Calculations on the (100) surface of Ca2Ir2Ga (space group Immm) (8.0 Å film) with PET-OMAD-S (machine-learned potential) yield an E_surf of 1.25 J/m^2.
With GGA-PBEsol, we obtain for bismuth incorporated on the silicon sublattice (Bi_Si) (site 1 of 3) in Ni3PtY2Si4 (space group P-4m2, no. 115) (1 in every 16 substituted) a N(E) within ~0.4 eV of EF of 0.478 states/eV per atom.
With r2SCAN+SOC, we obtain for the (11-20) face of Ru3V2Ge2 (space group R3m, no. 160) (thickness t = 4.1 Å) a WF of 4.48 eV.
With PBEsol+SOC, we obtain for zircon-type HfSiO4 a computed maximum gap around the Fermi energy of 5.236 eV and a computed electronic gap between occupied and empty levels of 5.236 eV. In the lab, HfSiO4 (amorphous) shows a band gap of 6.0 eV.
Calculations on V2CSn MAX phase with PET-MAD-S 1.6 (machine-learned potential) yield a cell volume per atom of 13.4 Å³/atom.
Calculations on RbScGeBr6 (space group P312) with GGA-PBEsol yield a lattice parameter a of 7.005 angstrom, a cell length c of 7.555 angstrom, a density of 3.530 g cm⁻³, a mean nearest-neighbor separation of 2.738 angstrom and a shortest interatomic distance of 2.637 angstrom.
Calculations on a neutral antimony-on-gallium antisite defect (Sb_Ga) (site 5 of 5) in Al2Ga5As4Sb3 (space group P1, no. 1) (42 atoms per supercell) with GGA-PBEsol (remark: doubtful) yield a total spin moment ms of the cell of 0.311 μB and a maximum site-projected spin moment of 0.039 μB.
Calculations on MnBaF4 (space group Cmc21, no. 36) with GGA-PBEsol (remark: not the ground state) yield a maximum site-projected spin moment of 4.291 μB. Measurements on MnBaF4 (Cmc21) find an ordered moment of 4.8 μB (for Mn, neutron diffraction).
With PET-OMAD-S (machine-learned potential), we obtain for the (001) face of TlK2Cl3 (space group Immm, no. 71) (thickness t = 6.7 Å) an E_surf of 0.27 J/m^2.
Calculations on RuCuLiBr6 (space group R3, no. 146) with DFT-LDA yield a maximum site-projected spin moment of 0.840 μB and an alloy formation enthalpy from the R-3 parent compounds Li2RuBr6 and Cu2RuBr6 of -13.20 meV/atom.
Calculations on M'-YTaO4 (space group P2/c) with HSE yield a computed maximum gap around the Fermi energy of 5.625 eV and a computed electronic gap between occupied and empty levels of 5.625 eV. In the lab, it shows a band gap of 5.1 eV (powder, absorption edge and luminescence excitation).
Calculations on Ga substituting for Hg in Cd3HgS4 (space group P-43m) (1 in 4) with HSE (remark: doubtful: it includes the strain energy of another functional's geometry) yield a substitution energy of -0.15 eV.
With HSE, we obtain for the (100) face of PbFCl-type YSF (thickness t = 3.7 Å) a computed band gap of 4.30 eV.
With r²SCAN, we obtain for iron incorporated on the gallium sublattice (Fe_Ga) in GaIn3P4 (space group Pm, no. 6) (1 in every 4 substituted) a lattice parameter a of 6.714 angstrom, a lattice parameter b of 4.084 angstrom, a cell length c of 7.080 angstrom, an average of the 4 shortest interatomic distances from the doping site of 2.379 angstrom and a volume change per atom of -0.182 %.
Calculations on the (11-20) surface of Cd2HgO3 (space group R-3m) (6.8 Å film) with GGA-PBEsol yield an electron affinity χ of 4.69 eV.
Calculations on a thin film exposing the (11-20) face of AuBaGe (~9 Å thick, indexed on the ordered crystal's axes, outermost Ba replaced by Ca) with TM yield a WF of 3.85 eV.